crystal; symmetry; system; method; remark; result; lab value
Sc4As3S; Cmmm; in the Sc4As3Se lattice; DFT (PBEsol); -; D(E) averaged from about 0.2 eV below to about 0.2 eV above E_F 0.243 states/eV per atom; -
antiperovskite Ti3AlC; -; +0.75% strain applied along the [110] axis; DFT (r2SCAN); -; "D(E) averaged from about 0.2 eV below to about 0.2 eV above E_F 0.567 states/eV per atom; strain energy 0.620 meV per atom; axial stress under uniaxial loading (tensile positive) 1.825 GPa"; -
TiAuAl; Immm; -; PET-OMAD-S (machine-learned potential); -; incompressibility 131 GPa; -
Ag4Zn2Si2Se3S5; P1; -; DFT (r2SCAN); -; "frequency of the lowest Γ-point optical mode (negative values denote imaginary frequencies) 30.27 1/cm; average electronic part of the relative permittivity 6.178; direction-averaged n(0) 2.486"; -
SrHfIr2Al; I-4m2; -; DFT (PBEsol); -; "stiffness matrix element C33 203.4 GPa; stiffness matrix element C44 37.36 GPa; Drude ħω_p (rms average over x, y and z) 3.630 eV; ab-plane unscreened plasma frequency 3.546 eV; unscreened plasma frequency along c 3.791 eV; (ρλ)_avg over directions 17.80 10⁻¹⁶ Ω m²"; -
germanium disulfide (GeS2); P3_121; biaxially strained by -0.75% in the (0001) plane; optB88-vdW; -; frequency of the lowest Γ-point optical mode (negative values denote imaginary frequencies) 61.06 1/cm; -
Ti2W2CN; I-4m2; -; DFT (r2SCAN); -; "D(E) averaged from about 0.2 eV below to about 0.2 eV above E_F 0.694 states/eV per atom; Drude ħω_p (rms average over x, y and z) 2.714 eV; ab-plane unscreened plasma frequency 2.997 eV; unscreened plasma frequency along c 2.032 eV; (ρλ)_avg over directions 16.00 10⁻¹⁶ Ω m²; in-plane ρλ product 13.78 10⁻¹⁶ Ω m²"; -
AlIn2GaO4F4; Cm; -; DFT (PBEsol); -; cell volume per atom 13 A^3/atom; -
Ta2VCo; Immm; -; DFT (PBEsol); -; magnetic moment 0.1 μB per atom; -
zinc-blende mercury telluride; -; -; Stillinger-Weber (force field); -; cell volume per atom 34 A^3/atom; volume 33.50 Å³/atom (diffraction)
thortveitite-type chromium(II) diphosphate; -; -; MACE-MPA-0 (machine-learned potential); not the ground state; cell volume per atom 12 A^3/atom; Cr2P2O7 (C2/c): volume 11.83 Å³/atom (140 K, diffraction)
Ti3GaB; Pm-3m; -; HSE12; -; "Voigt–Reuss–Hill shear modulus 119.6 GPa; E_VRH 283.4 GPa; stiffness matrix element C11 368.3 GPa; stiffness matrix element C12 40.72 GPa; stiffness matrix element C44 96.69 GPa; Poisson's ratio from the Hill-averaged bulk and shear moduli 0.185"; -
Ge2SnS4; C2/m; -; DFT (PBEsol); -; cell volume per atom 22 A^3/atom; -
Cu3Sn4; C2/m; -; hybrid DFT (HSE06); -; ΔE_f 0.0 eV atom⁻¹; -
CaY2SnC; P4/mmm; -; DFT (r2SCAN); doubtful; "phonon resistivity ρ_ph perpendicular to c at T = 300 K 48.80 micro-ohm cm; c-axis electron-phonon resistivity at 300 K 37.54 micro-ohm cm; total EPC strength λ 0.107; 300 K electron mean free path 24.39 nm"; -
NbRhPb; F-43m; on the lattice of NbRhSn; DFT (r2SCAN); -; "mean distance to the closest neighbouring atom 2.671 Å; average distance from the Pb site to its 4 nearest neighbors 2.671 Å"; -
HfAu4Zn; P-1; -; DFT (r2SCAN); -; "unit cell dimension a 3.531 Å; cell length b 4.998 Å; unit-cell parameter c 6.727 Å; crystallographic density D_x 16.35 g/cc; mean distance to the closest neighbouring atom 2.778 Å; average distance between Hf and its 10 nearest neighbours 2.874 Å"; -
BaMgAg2V2O8; P-3; uniaxial strain ∥ [1-100]: +2.25%, transverse dimensions constant; HSE12s; -; "theoretical lowest direct bandgap 4.992 eV; strain energy 3.118 meV per atom; axial stress under uniaxial loading (tensile positive) 3.196 GPa"; -
TaWGeSi3; P4mm; biaxially strained by +0.8% in the (100) plane; DFT (r2SCAN); -; frequency of the lowest Γ-point optical mode (negative values denote imaginary frequencies) 136.6 1/cm; -
Li2Ba2ZrS5; C2/m; (001) in-plane biaxial strain of +1%, no out-of-plane cell relaxation; WC; -; theoretical lowest direct bandgap 1.142 eV; -
Sc3PtIn2; P4/mmm; -; MACE-MPA-0 (machine-learned potential); -; frequency of the lowest Γ-point optical mode (negative values denote imaginary frequencies) 59.71 1/cm; -
Ba2Zn2BiSbF2; P4mm; -; r2SCAN+SOC; -; cell volume per atom 25 A^3/atom; -
YV2Ga2; I4/mmm; at a pressure of 20 GPa; WC; -; D(E) averaged from about 0.2 eV below to about 0.2 eV above E_F 0.912 states/eV per atom; -
A15 Mo3Ir; -; uniaxial strain ∥ [111]: +2%, transverse dimensions constant; hybrid DFT (HSE06); -; "D(E) averaged from about 0.2 eV below to about 0.2 eV above E_F 0.839 states/eV per atom; strain energy 7.950 meV per atom; axial stress under uniaxial loading (tensile positive) 8.156 GPa"; -